[WC] hcp platinum in P6_3/mmc, No. 194 (remark: doubtful): density of states at the Fermi level = 1.651 states/eV per atom
[DFT-PBEsol] ordered W0.6Mo0.4C in Cm, No. 8: ΔE_f = -0.23 eV/atom
[DFT (LDA)] GaS (gallium monosulfide) in P6_3/mmc, No. 194, started as wurtzite: electronic density of states near the Fermi level (within about 0.2 eV) = 0.377 states/eV per atom, Fermi velocity averaged over the Fermi surface = 6.621 10⁵ m/s
[LDA+U] TiSiSe4 in P2 (remark: doubtful: it relaxed to a cell whose proportions differ from the given one's by over 8%): calculated band gap = 0.61 eV
[DFT-PBEsol] ordered Al0.75Ga0.25Sb in P-43m, No. 215, -1% biaxial strain in the (001) plane: total energy per atom referenced to zero strain = 1.524 meV atom⁻¹, average of the two in-plane principal stresses (tension taken as positive) = -0.851 GPa
[DFT-PBEsol] ZrPdCo2Si4 in Pm, No. 6, at 8 GPa: electronic density of states near the Fermi level (within about 0.2 eV) = 0.409 states/eV per atom
[DFT (LDA)] HoB2 (holmium diboride) in P6/mmm, No. 191: total magnetic moment per atom = 1.39 μB/atom [lab value: saturation moment per atom 3.003 μB (single crystal, 2 K, SQUID magnetization at 5 T along the easy axis)]
[SevenNet-0 (machine-learned potential)] AlB2-type titanium diboride in P6/mmm, No. 191, +2.25% shear strain between [0001] and [1-100] (remark: without LO-TO splitting): highest phonon wavenumber at q = 0 (without LO–TO splitting) = 791 cm^-1
[LDA (VWN)] Zr4CrC2N3 in I4/mmm: electronic density of states near the Fermi level (within about 0.2 eV) = 0.287 states/eV per atom, spin polarisation near the Fermi level = 14.33 %, highest spin moment of any atom = 2.484 μ_B
[DFT-PBEsol] ordered In0.5Ga0.5P in P3m1, No. 156: atomic volume = 22.7 Å^3/atom
[MACE-MPA-0+D3(BJ) (machine-learned potential)] LaLuO3 (lanthanum lutetium oxide) in P3m1, No. 156 (remark: without LO-TO splitting): highest phonon wavenumber at q = 0 (without LO–TO splitting) = 515 cm^-1
[DFT-PBEsol] Pb3Zn3STe5 in P3m1, No. 156: calculated lowest direct bandgap = 1.258 eV